Calculated properties

formula & symmetry & system & method & remark & result & lab value \\
\hline
rhombohedral BeHg$_{3}$S$_{2}$Se$_{2}$ & R3m, rhombohedral & - & r²SCAN & - & mean atomic volume 25 A^3/atom & - \\
orthorhombic PdCuAuIn & Pmmm, orthorhombic & - & r²SCAN & - & density of electronic states g(E) within roughly 0.2 eV on either side of the Fermi level 0.371 states/eV per atom; average Fermi velocity 7.758 10⁵ m/s & - \\
Co3NiSe4S4 & C2/m & - & RPA@r²SCAN & - & heat of formation -0.3 eV per atom & - \\
monoclinic Pb$_{2}$V$_{3}$O$_{8}$ & C2/m, monoclinic & in the Pb$_{2}$Ti$_{3}$O$_{8}$ lattice & PBEsol & - & net spin moment 0.2 Bohr magnetons per atom & - \\
tetragonal NiAgGa$_{4}$ & P4/mmm, tetragonal & - & r²SCAN & - & mean atomic volume 17 A^3/atom & - \\
tetragonal TiIrGa$_{5}$ & P4/mmm, tetragonal & - & PBEsol & - & density of electronic states g(E) within roughly 0.2 eV on either side of the Fermi level 0.475 states/eV per atom & - \\
orthorhombic Hg$_{2}$MnPN$_{4}$ & Fmm2, orthorhombic & - & MACE-MPA-0 (machine-learned potential) & doubtful: it relaxed to a cell whose proportions differ from the given one's by over 8% & heat of formation 0.3 eV per atom & - \\
tetragonal Nb$_{7}$Mo & P4/mmm, tetragonal & - & SevenNet-0 (machine-learned potential) & - & mean atomic volume 18 A^3/atom & - \\
trigonal Ca$_{2}$H$_{3}$Br & P-3m1, trigonal & uniaxially strained by +1.6% along [0001], zero transverse strain & LDA & - & energy relative to the unstrained structure 0.690 meV atom⁻¹; applied uniaxial stress (σ > 0 for tension) 1.510 GPa & - \\
Ge6SSeTe4 & Cm & - & PBEsol & - & ρ$_{calc}$ 5.280 g/cm³; average nearest-neighbor distance ⟨d$_{NN}$⟩ 2.661 angstrom; lattice parameter a 18.38 angstrom; lattice parameter b 3.962 angstrom; c-axis length 10.15 angstrom; β (conventional cell) 115.9 deg & - \\
rhombohedral MgHg$_{2}$Be$_{2}$Te$_{5}$ & R3m, rhombohedral & pressurized to 1 GPa & PBEsol & - & orientationally averaged effective hole mass (harmonic average) 0.226 mₑ & - \\
CuSiF6 & P-1 & on the lattice of CuGeF6 & PBE0-1/3 & - & computed bandgap 7.4 eV & - \\
orthorhombic CCl$_{2}$F$_{3}$I & Cmce, orthorhombic & - & rVV10 & - & mean atomic volume 21 A^3/atom & - \\
monoclinic Ag$_{2}$ZnSiSe$_{2}$Te$_{2}$ & C2, monoclinic & uniaxially strained by -2% along [100] & PBEsol & doubtful: the gap is so narrow that the bands may be inverted & average electron effective mass 0.06 mₑ & - \\
PtPdSi2 & R3m & - & HSE06 & - & density of electronic states g(E) within roughly 0.2 eV on either side of the Fermi level 0.311 states/eV per atom; average Fermi velocity 6.017 10⁵ m/s & - \\
cubic HfFe$_{4}$Cu & F-43m, cubic & - & PET-OMat-S (machine-learned potential) & - & G$_{H}$ 81.13 GPa; polycrystalline Young's modulus (Hill) 202.1 GPa; elastic stiffness constant C$_{11}$ 226.1 GPa; elastic stiffness constant C$_{12}$ 85.52 GPa; elastic stiffness constant C$_{44}$ 89.30 GPa; Hill-averaged Poisson ratio 0.245 & - \\
cubic PbSiCl$_{6}$ & Fm-3m, cubic & - & PBEsol+D3 & doubtful & orientationally averaged effective hole mass (harmonic average) 1.567 mₑ & - \\
triclinic C$_{14}$H$_{10}$B$_{2}$Cl$_{4}$O$_{4}$ & P-1, triclinic & - & LDA & doubtful & average electron effective mass 3.30 mₑ & - \\
monoclinic SnNb$_{2}$O$_{6}$ (tin niobate) & C2/c, monoclinic & under biaxial strain of +3% in the (001) plane & OFR2 & - & computed bandgap 1.9 eV & unstrained SnNb2O6 (C2/c): band gap 2.4 eV \\
tetragonal HfPd & P4/nmm, tetragonal & under biaxial strain of -3% in the (110) plane & HSE06 & - & mean atomic volume 18 A^3/atom & - \\
rhombohedral MgSc$_{2}$SiO$_{6}$ & R-3, rhombohedral & - & r²SCAN & - & computed bandgap 5.1 eV & - \\
monoclinic In$_{3}$Ga$_{2}$N$_{2}$Sb$_{3}$ & C2, monoclinic & - & optB88-vdW & doubtful: it includes the strain energy of another functional's geometry & heat of formation 0.0 eV per atom & - \\
Ba2BiH & P4/nmm & - & PBEsol & - & orientationally averaged effective hole mass (harmonic average) 0.232 mₑ; G$_{H}$ 20.47 GPa; polycrystalline Young's modulus (Hill) 50.35 GPa; elastic stiffness constant C$_{11}$ 59.25 GPa; elastic stiffness constant C$_{12}$ 17.55 GPa & - \\
Ba2I3Br & P-3m1 & - & r²SCAN & - & mean atomic volume 40 A^3/atom & - \\
Ta5Cr2 & R-3m & +1.5% biaxial strain in the (0001) plane, other dimensions held & WC & - & density of electronic states g(E) within roughly 0.2 eV on either side of the Fermi level 1.075 states/eV per atom & - \\
monoclinic Ni$_{4}$Co$_{2}$AuIn$_{3}$ & Pm, monoclinic & under biaxial strain of +0.75% in the (001) plane & HSE06 & - & density of electronic states g(E) within roughly 0.2 eV on either side of the Fermi level 0.350 states/eV per atom; spin polarisation in the vicinity of the Fermi level -16.77 %; largest on-site spin moment 2.216 μ_B & - \\
tetragonal WCu$_{8}$ & I4/mmm, tetragonal & - & r²SCAN & - & heat of formation 0.2 eV per atom & - \\
La2Si2O7 & P21 & - & r²SCAN+D3(BJ) & - & lowest zone-center optical phonon frequency (negative if imaginary) 36.32 cm⁻¹; mean clamped-ion dielectric constant 3.997; isotropically averaged refractive index n(λ → ∞) 1.999 & La2Si2O7 (phase not stated): refractive index 1.762 (at 589 nm, greatest principal value) \\
orthorhombic Y$_{3}$Ir & Cmcm, orthorhombic & pressurized to 6 GPa & PBEsol & - & mean atomic volume 24 A^3/atom & - \\
hexagonal FeCo$_{3}$ & P6$_{3}$/mmc, hexagonal & - & HISS & - & computed bandgap 0.0 eV & - \\
tetragonal SrPbSn$_{2}$O$_{6}$ & P4/nbm, tetragonal & - & MACE-MPA-0 (machine-learned potential) & - & frequency of the highest optical mode at Γ in the computed cell 697.3 cm⁻¹; energy relative to the ordered I-42m structure 0.583 meV atom⁻¹ & - \\
trigonal CdBAsO$_{5}$ & P3$_{1}$21, trigonal & - & vdW-DF-C09 & - & average electron effective mass 0.32 mₑ & - \\